Y₂ScZn₃ (P4/mmm, No. 123) / DFT-PBEsol / average volume per atom: 20.5 Å^3/atom
LaYAg2 (Amm2) / r2SCAN+SOC / average volume per atom: 26.7 Å^3/atom
LaPdNi₄ (Cmmm, No. 65) / DFT-r2SCAN / average volume per atom: 14.9 Å^3/atom
Sc₂PSe (P4/mmm, No. 123) / TPSS / average volume per atom: 19.5 Å^3/atom
SiC₂N₄ (Pn3̄m, No. 224), under 1 GPa pressure / PET-OMAD-S (machine-learned potential) / average volume per atom: 21.0 Å^3/atom
ordered Al₀.₂₅In₀.₇₅OF (P3m1, No. 156) / HISS+SOC / average volume per atom: 14.1 Å^3/atom
Al4SiC4 (P63mc), -1.5% biaxial strain in the (0001) plane / DFT-PBEsol / average volume per atom: 10.9 Å^3/atom [measured: unstrained Al4SiC4 (P63mc): volume 11.20 Å³/atom (298 K, diffraction)]
Sc3HfZr2Ni6 (C2/m) / DFT-PBEsol / average volume per atom: 15.5 Å^3/atom
VNbWC₃ (I4mm, No. 107), +0.5% uniaxial deformation along [100] / DFT-HSE06 / average volume per atom: 10.1 Å^3/atom
CdNi₂Ga (P4/mmm, No. 123) / WC / average volume per atom: 13.2 Å^3/atom
Ta₂NbVS₈ (Pmm2, No. 25) / r2SCAN+rVV10 / average volume per atom: 19.4 Å^3/atom
Pt5SnSi (P4/mmm) / HISS / average volume per atom: 15.6 Å^3/atom
Sc3CuAl3Ge2 (P-62m) / DFT-PBEsol / average volume per atom: 16.9 Å^3/atom
WCoNiSi₃ (Pmm2, No. 25) / SG4 / average volume per atom: 13.5 Å^3/atom
Hf₂GaPb₃ (P4̄m2, No. 115), under 3 GPa pressure / DFT-HSE06 / average volume per atom: 23.2 Å^3/atom
Hf2OSe (R3m) / TM / average volume per atom: 15.1 Å^3/atom
SrAuBi (Cmc2₁, No. 36) / DFT-PBEsol / average volume per atom: 28.4 Å^3/atom [measured: SrAuBi (P63/mmc): volume 28.80 Å³/atom (diffraction)]
ordered Hg₀.₅Zn₀.₅Se (P4̄m2, No. 115), under 1.5 GPa pressure / DFT (LDA) / average volume per atom: 24.0 Å^3/atom
ordered Mg₀.₅Cd₀.₅S₀.₅Te₀.₅ (P3m1, No. 156) / vdW-DF-C09 / average volume per atom: 28.5 Å^3/atom
Cs₂MgC₂O₆ (R3̄m, No. 166) / DFT-HSE06 / average volume per atom: 16.9 Å^3/atom
Ta3MnRh4 (I4/mmm) / DFT-HSE06 / average volume per atom: 15.3 Å^3/atom
HfTa2Al4 (I4/mmm) / DFT-r2SCAN / average volume per atom: 17.2 Å^3/atom
MgRuO₄ (Pnc2, No. 30), ε_biax = +1.6% in the (001) plane / DFT-r2SCAN / average volume per atom: 10.6 Å^3/atom
AuPd (Pmmn, No. 59) / DFT-PBEsol / average volume per atom: 15.7 Å^3/atom
antiperovskite Cu₃ZnN / SevenNet-0 (machine-learned potential) / average volume per atom: 11.7 Å^3/atom
BaLaTe₂ (R3̄m, No. 166), ε_biax = -1% in the (0001) plane / vdW-DF-cx / average volume per atom: 36.6 Å^3/atom
B2AsN (P-4m2) / DFT-HSE06 / average volume per atom: 9.4 Å^3/atom
Ti₆ZnSb₂ (P6̄2m, No. 189) / HISS+SOC / average volume per atom: 17.6 Å^3/atom
Sr3Al2As4 (C2/c), -0.75% biaxial strain in the (100) plane / DFT-PBEsol / average volume per atom: 26.0 Å^3/atom
Zn4SiGe3N8 (P1) / DFT-PBEsol / average volume per atom: 11.0 Å^3/atom
TiGa2 (Cmmm) / r2SCAN+D3(BJ) (remark: doubtful: the cells may differ in a second way, such as a distortion that only some of them made, so their differences needn't come from the stated change) / average volume per atom: 15.3 Å^3/atom
CaRu₂C₂ (Fddd, No. 70) / r2SCAN+SOC / average volume per atom: 13.4 Å^3/atom